DFT results

Q: What does PBE+D3(BJ) give for Mo2SSe3 [P-3m1]?
A: The a is 3.244 angstrom, the c-axis lattice parameter is 25.14 angstrom, the calculated density is 6.678 g/cm³, the mean nearest-neighbor separation is 2.486 angstrom, the shortest bond length from Mo to its first coordination sphere is 2.412 angstrom and the longest Mo–neighbour distance in the first coordination sphere is 2.529 angstrom.

Task: estimate the DFT (PBEsol) result for Ge7Si9 [Pm] ((010) plane strained biaxially by +2.4%).
Answer: a 8.026 angstrom, lattice constant b 3.882 angstrom, c-axis lattice parameter 12.03 angstrom, calculated density 3.577 g/cm³, mean nearest-neighbor separation 2.407 angstrom and shortest bond length from Ge to its first coordination sphere 2.418 angstrom

Q: What does DFT (PBEsol) give for Cd3Ni3Te4 [Pm] ((010) plane strained biaxially by -0.8%)?
A: The a is 6.332 angstrom, the lattice constant b is 4.021 angstrom, the c-axis lattice parameter is 8.661 angstrom, the calculated density is 7.765 g/cm³, the mean nearest-neighbor separation is 2.572 angstrom and the shortest bond length from Cd to its first coordination sphere is 2.541 angstrom.

Task: estimate the DFT (PBEsol) result for CuNaSe [P4/nmm].
Answer: a 4.027 angstrom, c-axis lattice parameter 6.813 angstrom, calculated density 4.976 g/cm³ and mean nearest-neighbor separation 2.661 angstrom
As measured, it has a = 4.1, c = 6.82 Å (diffraction).

Task: estimate the DFT (PBE) result for BiAgPI [Pm] (at 1.5 GPa).
Answer: a 4.125 angstrom, lattice constant b 4.108 angstrom, c-axis lattice parameter 12.96 angstrom, calculated density 7.277 g/cm³, mean nearest-neighbor separation 2.729 angstrom and mean first-shell distance at the I site 3.123 angstrom

Task: estimate the DFT (PBE) result for MnHo3Se6 [Cmc2_1].
Answer: a 11.14 angstrom, lattice constant b 13.66 angstrom and c-axis lattice parameter 6.793 angstrom

Task: estimate the rev-vdW-DF2 result for Mn2P2S3Se3 [Cm] ((001) plane strained biaxially by -1.5%).
Answer: a 6.072 angstrom, lattice constant b 10.53 angstrom, c-axis lattice parameter 6.917 angstrom, calculated density 3.971 g/cm³, mean nearest-neighbor separation 2.194 angstrom and shortest bond length from P to its first coordination sphere 2.043 angstrom

Task: estimate the DFT (PBE) result for PtHfSi2 [Pmn2_1] ((100) plane strained biaxially by -3%).
Answer: a 4.254 angstrom, lattice constant b 5.596 angstrom, c-axis lattice parameter 5.134 angstrom, calculated density 11.68 g/cm³, mean nearest-neighbor separation 2.573 angstrom and shortest bond length from Si to its first coordination sphere 2.532 angstrom